Computed values

hybrid DFT (HSE06) gives rhombohedral ZrPbO₃ in No. 160 a density of 7.85 g/cm³ and an energy above competing phases of 41 meV/atom. Experimentally, ZrPbO3 (Pbam) has a density of 8.3 g/cm³.
DFT (r2SCAN) gives spinel Co₃Se₄ in No. 227 a formation energy of -0.34 eV per atom. Experimentally, Co0.75Se (alloy, γ) has a formation enthalpy of -71.4 kJ/mol (873 K result recalculated to 298 K with estimated heat capacity, isopiestic vapour pressure).
r²SCAN+D4 with independent particles and HSE06's gap, where absorption reaches 1 per μm gives rhombohedral ordered GeTe₀.₈₇₅Se₀.₁₂₅ in No. 160 (remark: by direct transitions alone, 0.34 eV above the indirect gap) a photon energy at which absorption reaches 1 per μm of 0.97 eV.
DFT (r2SCAN) gives the (100) surface of CaCoO3 in Pnma an ionization potential of 6.00 eV.
r²SCAN, for the best-conducting or the mean polarisation gives rhombohedral ordered LiIn₀.₅Al₀.₅ in No. 166 (remark: above a zero of ε1 at 0.67 eV that is too damped to count) an energy of the lowest plasmon for the best-conducting or the mean polarisation of 12.30 eV.
DFT (r2SCAN) predicts that a (112̄0)-oriented surface of hexagonal AlYSi in No. 187 has a work function of 4.16 eV.
DFT (LDA) gives cubic Al₂Pd in No. 225 a volume of 16.6 Å³ per atom.
hybrid DFT (HSE06) gives Cd3Zn17O20 in P-4 a volume of 12.5 Å³ per atom.
DFT (r2SCAN) gives a (100)-oriented surface of cubic AlIrFeTi in No. 216 (NSP calculation) (remark: may be polar) a surface energy of 3.42 J/m².
DFT (r2SCAN) gives trigonal In₅AgRh₄ in No. 156 a net magnetic moment of 0.00 μB per atom.
DFT (r2SCAN) gives tetragonal Pd₆ZrY in No. 123 a net magnetic moment of 0.00 μB per atom.
DFT (r2SCAN) gives monoclinic Ir₈V₃NbSc₄Sb₈ in No. 5 a net magnetic moment of 0.00 μB per atom.
r²SCAN, static, by perturbation theory predicts that HgBeTe2 in I-42d has a powder-averaged static d of 80.13 pm/V and a largest static d for like polarisations of 109.47 pm/V.
r²SCAN+rVV10 predicts that a (112̄2)-oriented surface of trigonal RuMo₅ in No. 164 has a work function of 4.03 eV.
r²SCAN, with HSE06's ε∞ predicts that orthorhombic W₃Gd₂O₁₂ in No. 60 has a highest vibration at Γ, with the longitudinal shift of 1013 cm⁻¹.
DFT (LDA) gives cubic Zn₁₂CuY in No. 226 a shear modulus of 60 GPa and a Young's modulus of 153 GPa.
hybrid DFT (HSE06) gives orthorhombic TiZr₂N₄ in No. 62 a volume of 11.5 Å³ per atom.
DFT (r2SCAN) gives YSi9O2 in P-3m1 (temperature: 300) a lattice thermal conductivity along c at 300 K by the Boltzmann equation in r2SCAN of 8.61 W/(m K).
DFT (r2SCAN) gives cubic TiCoTe in No. 216 a root-mean-square Fermi velocity of 2.16 10⁵ m/s, a plasma frequency along a of 2.84 eV, a plasma frequency along b of 2.84 eV and a plasma frequency along c of 2.84 eV.
r²SCAN+rVV10 gives zincblende BePo a shear modulus of 35 GPa and a Young's modulus of 85 GPa.
DFT-PBEsol predicts that monoclinic Zr₃ScN₃ in No. 8 has a net magnetic moment of 0.00 μB per atom.
DFT (r2SCAN) predicts that tetragonal Th₄Ga₃Pd₁₁La₂O₁₀ in No. 139 has a density of 9.68 g/cm³, an energy above competing phases of 55 meV/atom, a cohesive energy of 6.10 eV/atom and a states at Fermi level of 0.23 per eV per atom.
DFT (r2SCAN) predicts that rock-salt VC in Fm-3m has a density of 5.87 g/cm³, a cohesive energy of 6.68 eV/atom and a states at Fermi level of 0.537 per eV per atom. In the lab, it shows a density of 5.71 g/cm³ (cubic, theoretical (fully dense)) and a cohesive energy of 6.93 eV per atom (NaCl type).
DFT-PBEsol predicts that cubic Au₂MgSc in No. 225 has a resistivity at 300 K of 12.7 μΩ cm.
DFT (r2SCAN) gives Y2O2(CO3) in Cmcm a bulk modulus of 139 GPa.
DFT (r2SCAN) predicts that rhombohedral Mo₄Zr₂Sc₃C₉ in No. 166 has a bulk modulus of 258 GPa.
r²SCAN+rVV10 gives monoclinic Bi₉Sm in No. 10 (NSP calculation) a formation energy of -0.20 eV per atom.
DFT (r2SCAN) predicts that tetragonal CsIO₃ in No. 108 has a bulk modulus of 23 GPa.
r²SCAN+rVV10 gives trigonal Pd₂BaRa₇Te₂ in No. 156 a density of 5.77 g/cm³ and a cohesive energy of 3.13 eV/atom.
DFT (r2SCAN) gives tetragonal SiO₂ in No. 122 a highest vibration at Γ, without the longitudinal shift of 1211 cm⁻¹, a share of the strongest infrared line between 770 and 1250 cm⁻¹ in the strength of all of 28 %, a strength of the strongest infrared line between 770 and 1250 cm⁻¹ of 747 km/mol per formula unit, a strength per volume of all the infrared lines between 770 and 1250 cm⁻¹ of 60.67 km/mol per Å³ and a strongest infrared line between 770 and 1250 cm⁻¹ of 1071 cm⁻¹. Measurements on SiO2 (rutile (stishovite), P42/mnm) find a highest zone-centre phonon of 967 cm⁻¹ (Raman scattering).
r²SCAN+rVV10 gives GeSiO4 in Cmmm a density of 5.37 g/cm³, an energy above competing phases of 69 meV/atom and a cohesive energy of 5.79 eV/atom.
DFT (r2SCAN) gives the (611) surface of Bi4WO8Te in Ima2 a surface energy of 0.55 J/m².